Compound	Symmetry	Case	Functional	Calculated band gap [eV]	experiment
RbKMg2F6	P4/mmm	-	DFT-r2SCAN	8.3	-
2H-copper(I) aluminate	-	-	PW91	1.8	-
AlBN2	Amm2	at 2 GPa	HSE06@PBE	4.5	-
Mg1 O3 Zn2	Cmc2$_{1}$	-	DFT-PBE	1.4	Mg1 O3 Zn2 (alloy, P63mc): band gap 3.99 eV (film, optical transmission)
Ge1 Pd6 Si2	P$\bar{6}$	-	revTPSS	0.0	-
In1 Sb1 Se1 Te2	-	isolated sheet, under an in-plane biaxial strain of +1%	HSEsol	1.1	-
ordered In$_{0.5}$Ga$_{0.5}$S	P$\bar{6}$m2	-3% [0001] uniaxial strain	PBE+D3	0.7	-
Hf1 Se6 Zr2	P$\bar{3}$m1	-	DFT-PBEsol	0.0	-
Ge7Sn	P3m1	-	PBEsol+SOC	0.0	Ge7Sn (alloy, Fd-3m): band gap 0.46 eV (film, 295 K, photoluminescence peak)
proustite (silver thioarsenite)	-	-	HSE06@PBE	1.7	band gap 2.0 eV (approximate)
CsAlSiO4	P1	-	DFT-PBEsol	4.0	-
1T-HfS2	P-3m1	-	HSE06@PBE	1.8	band gap 1.96 eV (n-type)
ordered Mg$_{0.375}$Zn$_{0.625}$O	P3m1	-	HSE06@PBE	2.9	-
Ge2ZrO6	Immm	-	SCAN	1.2	-
spinel cadmium indate	Fd$\bar{3}$m	-	HSE06@PBE	2.4	-
Al3 Pt5	Pbam	+1.2% (001) biaxial strain	DFT-PBE	0.0	-
In1 N2 Y1	Cm	(010) biaxial strain, ε$_{∥}$ = +3.6%, ε$_{⊥}$ = 0	DFT-PBEsol	0.7	-
gamma′-AlCo$_{3}$	-	-	DFT-PBE	0.0	-
Hf2 La1 Na1 O6	P4/mmm	-	DFT-HSE06	5.1	-
ordered Si$_{0.5}$Ge$_{0.5}$	Pmm2	+2.4% (001) biaxial strain	PBE0@PBE	1.3	Si0.5Ge0.5 (alloy, amorphous): optical gap 1.43 eV (film, hydrogenated a-Si,Ge:H, about 50 at.% Ge, magnetron sputtered, Tauc plot)
Nb1 O6 Sr1 Tl1 W1	F$\bar{4}$3m	constrained to the KSrWNbO$_{6}$ lattice	DFT-r2SCAN	0.0	-
C3 Hf1 Mo1 Ta1	P$\bar{3}$m1	-0.75% [11$\bar{2}$0] uniaxial strain	DFT-r2SCAN	0.0	-
defect chalcopyrite cadmium indium telluride	I$\bar{4}$	-	PBE0	2.2	band gap 1.15 eV (293 K, indirect, unpolarized, optical absorption)
Ag3 In2 Sn2	C2/m	shear strain of +0.75% between the [100] and [010] directions	DFT (LDA)	0.0	-